DFT results

| Compound | Space group | Case | Method | Remark | Result | measured |
|---|---|---|---|---|---|---|
| C2SiTa | P63mc, #186 | (0001) in-plane biaxial strain of +0.75% | PBEsol | - | density of states within about 0.2 eV of the Fermi level 0.349 states/eV per atom; energy relative to the unstrained cell 1.382 meV/atom; mean in-plane stress, positive in tension 3.099 GPa | - |
| CoCuNi2 | C2/m, #12 | (001) in-plane biaxial strain of +2% | r2SCAN | - | density of states within about 0.2 eV of the Fermi level 0.874 states/eV per atom; mean Fermi velocity 3.206 10⁵ m/s; spin polarisation near the Fermi level -65.66 %; largest spin moment on one atom 1.889 μB | - |
| CuO | P42/mmc, #131 | using the AgO cell parameters | PBEsol | - | density of states within about 0.2 eV of the Fermi level 0.615 states/eV per atom; mean Fermi velocity 2.799 10⁵ m/s | - |
| AlBi4Ga3 | R3m, #160 | - | LAK | - | density of states within about 0.2 eV of the Fermi level 0.035 states/eV per atom | - |
| WC-type CV | - | - | LDA | - | density of states within about 0.2 eV of the Fermi level 1.113 states/eV per atom; mean Fermi velocity 2.506 10⁵ m/s; largest spin moment on one atom 0.000 μB | - |
| Cl2N2SbV | - | isolated sheet, in-plane εxx = εyy = -1.6% | LDA | - | density of states within about 0.2 eV of the Fermi level 0.404 states/eV per atom | - |
| NbS4W | P-6m2, #187 | - | LDA | - | density of states within about 0.2 eV of the Fermi level 0.423 states/eV per atom | - |
| NiPt | R-3m, #166 | using the NiFe cell parameters | WC | - | density of states within about 0.2 eV of the Fermi level 1.326 states/eV per atom; mean Fermi velocity 3.751 10⁵ m/s; spin polarisation near the Fermi level -53.23 %; largest spin moment on one atom 0.663 μB | unstrained Ni0.5Pt0.5 (alloy, Fm-3m): ordered moment = 0.28 μB (for Ni, magnetic diffuse neutron scattering) |
| MoTe2V | P-3m1, #164 | - | r2SCAN | doubtful | density of states within about 0.2 eV of the Fermi level 0.575 states/eV per atom; mean Fermi velocity 2.628 10⁵ m/s; spin polarisation near the Fermi level 98.48 %; largest spin moment on one atom 2.122 μB | - |
| GeMn3 | P63/mmc, #194 | - | LDA | doubtful | density of states within about 0.2 eV of the Fermi level 1.317 states/eV per atom; spin polarisation near the Fermi level 48.75 % | - |
| Pb3Zn | P63/mmc, #194 | - | MS2 | - | density of states within about 0.2 eV of the Fermi level 0.484 states/eV per atom | - |
| NbSi | Cmmm, #65 | - | PBE | - | density of states within about 0.2 eV of the Fermi level 0.523 states/eV per atom; mean Fermi velocity 7.154 10⁵ m/s; shear modulus (Hill average) 75.91 GPa; Young's modulus (Hill average) 197.5 GPa; Poisson's ratio (Hill average) 0.301; longitudinal speed of sound in a polycrystal 6.487 km/s | - |